DFT results

- Lu2MgWO4N2 (P2_1, no. 4): r²SCANh E_form -2.6 eV per atom
- InAl4As5 (I-4m2): r²SCAN+rVV10 E_form -0.5 eV per atom
- α-manganese molybdate: r²SCAN E_form -2.1 eV per atom; vs measured: formation enthalpy -1190 kJ/mol, or -2.06 eV/atom (298 K, thermochemical tables)
- Fe4AlGeO8 (R3, no. 146): r²SCAN E_form -1.9 eV per atom
- Be7Si2O11 (C222, no. 21): r²SCAN E_form -2.9 eV per atom
- YTi2O5 (Pmn2_1, no. 31): r²SCAN+U E_form -3.4 eV per atom
- CuRuO4 (P2/c, no. 13): r²SCAN+rVV10 E_form -0.9 eV per atom
- YTiN2 (P6_3/mmc, no. 194): r²SCAN E_form -1.7 eV per atom
- silica (I-42d, no. 122): r²SCAN+rVV10 E_form -3.0 eV per atom; vs measured: SiO2 (amorphous, vitreous): formation enthalpy -903.49 kJ/mol (298 K)
- Ba2InV3O11 (P21/c): HSE06 E_form -2.6 eV per atom
- TiMn2Pd2 (Immm): r²SCAN E_form -0.4 eV per atom
- Ba2PdMoTe4 (P2_1/m, no. 11): r²SCAN E_form -1.1 eV per atom
- CuSc2TaN4 (P2_1/m, no. 11): r²SCAN E_form -1.5 eV per atom
- Fe2MoO6 (Pbcn, no. 60): r²SCAN+U E_form -1.8 eV per atom
- BaMnSc2S5 (P6_3/mmc, no. 194): r²SCAN E_form -1.8 eV per atom
- LiCdGaTe3 (C222_1, no. 20): HSE06 E_form -0.7 eV per atom
- La4Zn5P (Cmcm, no. 63): r²SCAN E_form -0.6 eV per atom
- Mn2Co3Ga3 (Fmmm, no. 69): r²SCAN E_form -0.2 eV per atom
- Cr3Co2SiC (Fd-3m, no. 227): GGA-PBEsol E_form -0.3 eV per atom
- Au2GeMoO6 (C222_1, no. 20): r²SCAN E_form -1.3 eV per atom
- Sr2HfZn (P4/nmm): r²SCAN E_form -0.1 eV per atom
- RaMn2N2 (I4/mmm): r²SCAN E_form -0.6 eV per atom
- CsFeTi2O6 (Immm, no. 71): r²SCAN+U+rVV10 E_form -2.7 eV per atom
- Hf2SnO5 (P2_1/c, no. 14): r²SCAN+rVV10 E_form -3.2 eV per atom
- bismuth indate (R3c, no. 161): r²SCAN E_form -1.5 eV per atom
- CaFe2ScN3 (Pmmn): r²SCAN E_form -1.0 eV per atom
- Sc4B (I4/mmm, no. 139): r²SCAN E_form -0.1 eV per atom
- Y4B3 (P-3m1, no. 164): r²SCAN E_form -0.3 eV per atom
- Lu2In3P5 (P3m1), no spin: r²SCAN+rVV10 E_form -0.7 eV per atom
- Co3NiAlSi3 (P1): r²SCAN E_form -0.5 eV per atom
- K2NiF4-type Sr2VO4: r²SCAN+U E_form -3.0 eV per atom
- ordered Hg0.25Cd0.75S (P-43m, no. 215): r²SCAN+rVV10 E_form -0.6 eV per atom